Computed values

1. MgCaScIn [F-43m]: r2SCAN+rVV10 density of states within about 0.2 eV of the Fermi level 0.578 states/eV per atom, mean Fermi velocity 3.396 10⁵ m/s
2. WPt3 [Pmmm]: DFT-PBEsol volume 15.0 Å³ per atom
3. Ga2Al4N5P [P3m1], +0.75% biaxial strain in the (11-20) plane: DFT-PBEsol volume 12.2 Å³ per atom
4. HfTaNi4Si4 [Cmmm], under an applied pressure of 20 GPa: optPBE-vdW (remark: without LO-TO splitting) top optical phonon 604 cm⁻¹
5. Ba2MgS2I2 [I4/mmm]: PBEsol+D3(BJ) energy of formation -2.11 eV per atom
6. Pb3MgS4 [R-3m]: BEEF-vdW hole mass (harmonic mean over directions) 0.231 m_e
7. Ba2N2Br [C2/c], uniaxially strained by -0.8% along [100]: PET-MAD-S 1.6 (machine-learned potential) energy relative to the unstrained cell 0.201 meV/atom, uniaxial stress, positive in tension -0.319 GPa
8. ordered Sr0.5Ca0.5ScAsO [Pm], keeping the SrCaSc2P2O2 lattice: N12 computed band gap 0.17 eV
9. B2 CoFe [Pm-3m], -2.4% biaxial strain in the (110) plane: DFT-HSE06 net moment 2.48 μB per atom [lab value: unstrained CoFe (Pm-3m): saturation moment per atom = 2.4 μB (nearly complete atomic order)]
10. SrGeF [R-3m]: DFT-PBEsol mean electron mass 0.08 electron masses
11. SrNiCuSi [P6_3mc]: WC density of states within about 0.2 eV of the Fermi level 0.464 states/eV per atom
12. ScMoN3 [Cmcm]: DFT-r2SCAN lowest optical phonon at the zone centre (negative if imaginary) 81.30 cm⁻¹, mean lattice thermal conductivity at 300 K 10.13 W/(m K), mean lattice thermal conductivity at 300 K with a single isotope of each element 10.28 W/(m K)
13. CsPtH2 [Cmcm]: DFT-HSE06 (remark: doubtful: the k-mesh, or the interpolation on it, may be too coarse) density of states within about 0.2 eV of the Fermi level 0.175 states/eV per atom
14. Ba2AlNbO6 [Fm-3m]: DFT-HSE06 computed band gap 4.46 eV
15. CsAgS [P-6m2]: DFT-PBEsol mean electron mass 0.10 electron masses
16. YbRu2P2 [I4/mmm]: DFT-r2SCAN volume 15.6 Å³ per atom
17. BaIrCuZn [R3m]: DFT-PBEsol volume 22.1 Å³ per atom
18. SnGe2Si2 [R3m]: DFT (LDA) (remark: doubtful: it includes the strain energy of another functional's geometry) energy of formation 0.10 eV per atom
19. α-WO3 [P4/ncc], uniaxially strained by +1.5% along [110]: DFT-r2SCAN lattice constant a 5.281 Å, lattice constant c 7.914 Å, density 6.976 g/cm³, mean distance to the nearest neighbour 1.821 Å, shortest distance from O to its first shell of neighbours 1.741 Å, longest distance from O to its first shell of neighbours 1.907 Å [lab value: unstrained WO3 (P21/c): density = 7.16 g/cm³ (specific gravity); unstrained WO3 (P4/ncc): a = 5.288, c = 7.863 Å (diffraction)]
20. ordered In0.5Al0.5As0.25P0.75 [P3m1]: PET-OMAD-S (machine-learned potential) volume 23.4 Å³ per atom
21. Sb2S2Se [R-3m], under an applied pressure of 3 GPa: rVV10 volume 24.6 Å³ per atom
22. CaZnAl [C2/m]: PET-MAD-S 1.6 (machine-learned potential) bulk modulus 52 GPa
23. Y4Se3SCl4 [Fmm2]: r2SCAN+D3(BJ) highest zone-centre vibration of the computed cell 280.4 cm⁻¹, energy of mixing from YSCl and YSeCl in the Pmmn structure 3.265 meV/atom
24. Ag2CdSiS4 [Pmn2_1], biaxially strained by -2.4% in the (010) plane: DD-PBE0 computed smallest direct gap 2.329 eV [lab value: unstrained Ag2CdSiS4 (Pmn21): band gap = 2.56 eV (powder, diffuse reflectance)]